Simulation summary

half-Heusler TiCoAs (F-43m) by r²SCAN => cell parameter a 5.567 Å, crystal density 6.995 g/cm3, average nearest-neighbor distance 2.411 Å
tetragonal Sr2ScO3Cl (P4/nmm), [110] axis strained uniaxially by -3% by r²SCAN => cell parameter a 4.029 Å, c-axis length 14.28 Å, crystal density 4.352 g/cm3, average nearest-neighbor distance 2.290 Å, minimum distance from Cl to its nearest neighbors 3.010 Å, largest Cl–ligand distance in the first coordination shell 3.612 Å; vs measured: unstrained Sr2ScO3Cl (P4/nmm): a = 4.081, c = 14.111 Å (single crystal, X-ray diffraction)
HfSn3SSe7 (P3m1) by r2SCAN+D3(BJ) => cell parameter a 3.785 Å, c-axis length 24.77 Å, crystal density 6.047 g/cm3, average nearest-neighbor distance 2.678 Å, minimum distance from Hf to its nearest neighbors 2.675 Å, largest Hf–ligand distance in the first coordination shell 2.676 Å
CoIn4 (Pm-3m) by r²SCAN => cell parameter a 4.953 Å, crystal density 7.080 g/cm3, average nearest-neighbor distance 2.682 Å
tetragonal Ba2GeO4 (I4/mmm) by r²SCAN => cell parameter a 3.993 Å, c-axis length 13.04 Å, crystal density 6.568 g/cm3, average nearest-neighbor distance 2.153 Å; vs measured: Ba2GeO4 (orthorhombic, Pnma): density 5.71 g/cm³
2H-YCuO2 (P6_3/mmc), [0001] axis strained uniaxially by -1.6% by r²SCAN => cell parameter a 3.554 Å, c-axis length 11.15 Å, crystal density 5.024 g/cm3, average nearest-neighbor distance 1.915 Å, minimum distance from Cu to its nearest neighbors 1.794 Å, largest Cu–ligand distance in the first coordination shell 1.794 Å; vs measured: unstrained YCuO2 (P63/mmc): a = 3.522, c = 11.42 Å (powder)
monoclinic copper silver gallium bromide CuAgGa2Br8 (C2), at a pressure of 1.5 GPa by r²SCAN => cell parameter a 7.931 Å, b lattice parameter 10.70 Å, c-axis length 8.039 Å, crystal density 4.624 g/cm3, average nearest-neighbor distance 2.373 Å, minimum distance from Ag to its nearest neighbors 2.633 Å
monoclinic ZnTeO4 (P2/c), at a pressure of 4 GPa by HSE => cell parameter a 4.670 Å, b lattice parameter 5.613 Å, c-axis length 5.003 Å, crystal density 6.524 g/cm3, average nearest-neighbor distance 1.900 Å, minimum distance from Zn to its nearest neighbors 1.997 Å
VRuCoPt (P-1) by r²SCAN => cell parameter a 3.609 Å, b lattice parameter 3.685 Å, c-axis length 3.862 Å, crystal density 13.13 g/cm3, average nearest-neighbor distance 2.579 Å, mean interatomic distance between vanadium and its 12 nearest neighbouring atoms 2.630 Å
orthorhombic yttrium zirconium phosphide Y2ZrP3 (Fmmm) by r²SCAN => cell parameter a 5.540 Å, b lattice parameter 5.541 Å, c-axis length 16.57 Å, crystal density 4.725 g/cm3, average nearest-neighbor distance 2.719 Å, mean interatomic distance between zirconium and its 6 nearest neighbouring atoms 2.740 Å
orthorhombic magnesium tantalum oxide MgTa2O6 (Imm2) by r²SCAN => cell parameter a 5.590 Å, b lattice parameter 7.486 Å, c-axis length 5.188 Å, crystal density 7.376 g/cm3, average nearest-neighbor distance 1.952 Å
L12 CrNi3 by r²SCAN => cell parameter a 3.528 Å, crystal density 8.627 g/cm3, average nearest-neighbor distance 2.494 Å, mean interatomic distance between nickel and its 12 nearest neighbouring atoms 2.494 Å
rhombohedral Ga4PAsSb2 (R3m) by r²SCAN => cell parameter a 4.138 Å, c-axis length 40.63 Å, crystal density 5.194 g/cm3, average nearest-neighbor distance 2.473 Å, minimum distance from Sb to its nearest neighbors 2.581 Å, largest Sb–ligand distance in the first coordination shell 2.653 Å
SrNi2Zn2 (Fmmm) by r²SCAN => cell parameter a 5.861 Å, b lattice parameter 5.853 Å, c-axis length 10.11 Å, crystal density 6.430 g/cm3, average nearest-neighbor distance 2.565 Å, mean interatomic distance between nickel and its 5 nearest neighbouring atoms 2.448 Å
triclinic silver tin bromide AgSnBr3 (P1) by GGA-PBEsol => cell parameter a 4.315 Å, b lattice parameter 6.018 Å, c-axis length 6.935 Å, crystal density 4.569 g/cm3, average nearest-neighbor distance 2.689 Å, mean interatomic distance between tin and its 6 nearest neighbouring atoms 2.993 Å
hexagonal rubidium sodium phosphide Rb2NaP (P6_3/mmc), -0.75% isotropic strain within the (0001) plane by HSE => cell parameter a 5.255 Å, c-axis length 11.38 Å, crystal density 2.745 g/cm3, average nearest-neighbor distance 3.283 Å, minimum distance from Rb to its nearest neighbors 3.533 Å, largest Rb–ligand distance in the first coordination shell 3.879 Å
CuPt-ordered InGaP2 by r²SCAN => cell parameter a 4.013 Å, c-axis length 19.75 Å, crystal density 4.458 g/cm3, average nearest-neighbor distance 2.409 Å, minimum distance from In to its nearest neighbors 2.502 Å, largest In–ligand distance in the first coordination shell 2.553 Å
tetragonal BSi2P (I-42d) by r²SCAN => cell parameter a 4.962 Å, c-axis length 9.856 Å, crystal density 2.681 g/cm3, average nearest-neighbor distance 2.083 Å, minimum distance from P to its nearest neighbors 2.291 Å, largest P–ligand distance in the first coordination shell 2.291 Å
hexagonal lanthanum silver copper silicide La2AgCuSi2 (P-6m2) by r²SCAN => cell parameter a 4.356 Å, c-axis length 8.270 Å, crystal density 6.175 g/cm3, average nearest-neighbor distance 2.752 Å
tetragonal CHN (I4mm) by HSE06+D3 (remark: doubtful: two programs disagree under rVV10) => cell parameter a 4.425 Å; vs measured: a = 4.63, c = 4.34 Å (phase I (tetragonal, high-temperature), diffraction)
Ca4GaSb (P4/mmm) by GGA-PBEsol => cell parameter a 5.156 Å, c-axis length 7.363 Å, crystal density 2.984 g/cm3, average nearest-neighbor distance 3.126 Å
orthorhombic Cu2ZnHfS2Te2 (Fmm2), at a pressure of 4 GPa by r²SCAN => cell parameter a 8.166 Å, b lattice parameter 7.967 Å, c-axis length 10.95 Å, crystal density 6.435 g/cm3, average nearest-neighbor distance 2.356 Å, mean distance d_avg of the 4 nearest atoms from the Hf site 2.557 Å
orthorhombic Sr-Ag-Bi compound SrAgBi (Cmc2_1) by r²SCAN => cell parameter a 4.903 Å, b lattice parameter 8.486 Å, c-axis length 8.710 Å, crystal density 7.414 g/cm3, average nearest-neighbor distance 3.058 Å, mean interatomic distance between silver and its 3 nearest neighbouring atoms 2.835 Å
orthorhombic SnCl3Br (Pmn2_1), at a pressure of 4.5 GPa by HSE06+D3 => cell parameter a 7.095 Å, b lattice parameter 6.233 Å, c-axis length 5.877 Å, crystal density 3.897 g/cm3, average nearest-neighbor distance 2.304 Å, minimum distance from Cl to its nearest neighbors 2.279 Å
rhombohedral Ba-Mg-Pd-Cd compound BaMgPdCd (R3m) by r²SCAN => cell parameter a 4.778 Å, c-axis length 17.29 Å, crystal density 5.544 g/cm3, average nearest-neighbor distance 2.907 Å
orthorhombic cesium rubidium silver antimonide CsRbAgSb (Ama2) by HSE => cell parameter a 6.757 Å, b lattice parameter 8.562 Å, c-axis length 11.38 Å, crystal density 4.521 g/cm3, average nearest-neighbor distance 3.272 Å, mean interatomic distance between rubidium and its 15 nearest neighbouring atoms 4.163 Å
titanite-type CaAlSiO4F by r²SCAN => cell parameter a 6.445 Å, b lattice parameter 8.503 Å, c-axis length 6.923 Å, crystal density 3.436 g/cm3, average nearest-neighbor distance 1.764 Å, interaxial angle β in the conventional cell 114.8 deg; vs measured: a = 6.435 Å (single crystal, single-crystal synchrotron XRD, on the paper's own axes)
cubic Ta-Ru compound Ta3Ru (Pm-3n) by r²SCAN => cell parameter a 5.141 Å, crystal density 15.74 g/cm3, average nearest-neighbor distance 2.646 Å
tetragonal beryllium oxide BeO (I4/m) by r²SCAN => cell parameter a 6.794 Å, c-axis length 2.769 Å, crystal density 2.600 g/cm3, average nearest-neighbor distance 1.579 Å, minimum distance from O to its nearest neighbors 1.579 Å, largest O–ligand distance in the first coordination shell 1.672 Å; vs measured: BeO (wurtzite, P63mc): density 3.01 g/cm³ (X-ray density)
monoclinic lead tin telluride Pb4SnTe5 (C2/m) by HSE => cell parameter a 15.22 Å, b lattice parameter 4.583 Å, c-axis length 11.24 Å, crystal density 7.721 g/cm3, average nearest-neighbor distance 3.223 Å, interaxial angle β in the conventional cell 119.5 deg
La2SbO2 (I4/mmm) by r²SCAN => cell parameter a 4.053 Å, c-axis length 14.03 Å, crystal density 6.218 g/cm3, average nearest-neighbor distance 2.628 Å, mean interatomic distance between antimony and its 20 nearest neighbouring atoms 3.896 Å; vs measured: a = 4.067, c = 13.705 Å (anti-ThCr2Si2 type tetragonal, powder)
zinc telluride ZnTe, [111] axis strained uniaxially by +1.6% by r²SCAN => cell parameter a 6.133 Å, crystal density 5.559 g/cm3, average nearest-neighbor distance 2.651 Å, minimum distance from Te to its nearest neighbors 2.651 Å, largest Te–ligand distance in the first coordination shell 2.669 Å, average strain perpendicular to the loading direction -0.343 %; vs measured: unstrained ZnTe (F-43m): a = 6.101 Å, density 5.636 g/cm³ (300 K)